First-principles data

Compound, Symmetry, System, experiment, Method, Remark, Result
MgTi2O4, "Fd-3m, no. 227", +1% uniaxial strain along [001], -, PBEsol, -, average volume per atom 10.7 Å³ per atom
Ti6Nb2VZn3, "Cmmm, no. 65", +2.4% biaxial strain in the (001) plane, -, r²SCAN, -, density of states N(E) averaged over approximately E_F ± 0.4 eV 1.276 states/eV per atom; E_strained − E_unstrained 7.955 meV atom⁻¹; direction-averaged in-plane stress σ_ip (positive for tension) 3.135 GPa
zinc-blende GaAs, F-43m, +3.6% uniaxial strain along [111], unstrained GaAs (F-43m): highest zone-centre phonon = 268.2 cm⁻¹ (far-infrared ellipsometry), GFN1-xTB (tight binding), without LO-TO splitting, highest optical phonon frequency at Γ 211 1/cm
Na2SnCl4F2, "C2/m, no. 12", -, -, HSE06, -, conduction-band effective mass 0.59 m_e
SrCl4, "P-1, no. 2", -, -, r²SCAN+D3(BJ)-ATM, -, static ε_r 9.0
ScIn5N6, "P3m1, no. 156", -, -, PBEsol, doubtful, c-axis component of the lattice thermal conductivity tensor at 300 K 34.21 W/(m K)
InB3Sb4, R3m, at 10 GPa, -, SCAN+rVV10, -, average volume per atom 19.1 Å³ per atom
TiHf2O6, "P-31m, no. 162", -, -, r²SCAN+rVV10, -, conduction-band effective mass 1.50 m_e
InSbS3, "Cmc2_1, no. 36", +2.4% uniaxial strain along [010], -, PBE0, -, computed E_g 1.80 eV
Cd3InAlS6, "R3m, no. 160", -, -, r²SCAN+D3(BJ), without LO-TO splitting, highest optical phonon frequency at Γ 385 1/cm
LaMn2O6, "P-31m, no. 162", -, -, SevenNet-0 (machine-learned potential), -, elastic tensor component C44 42.52 GPa; ν_VRH 0.339; longitudinal wave velocity of the polycrystalline aggregate 5.938 km s⁻¹; transverse acoustic velocity v_T in polycrystalline form 2.934 km s⁻¹; Debye temperature from elastic constants 421.2 K
Sc3Zn2Ga, "P-3m1, no. 164", +1.6% biaxial strain in the (0001) plane, -, PBEsol, -, average volume per atom 18.5 Å³ per atom
HfZr2Cu, P4/mmm, +1.6% biaxial strain in the (001) plane, -, LDA, -, density of states N(E) averaged over approximately E_F ± 0.2 eV 0.873 states/eV per atom; mean Fermi speed 3.077 10⁵ m/s; E_strained − E_unstrained 3.882 meV atom⁻¹; direction-averaged in-plane stress σ_ip (positive for tension) 1.934 GPa
BaSBr, "Immm, no. 71", -, -, PBEsol, -, conduction-band effective mass 0.85 m_e
Lu2CuAl3, "Cm, no. 8", -, -, MACE-MPA-0 (machine-learned potential), -, average volume per atom 19.4 Å³ per atom
CaPtN, "P4_2/mmc, no. 131", +4.5% biaxial strain in the (110) plane, -, HSE06, -, computed E_g 0.00 eV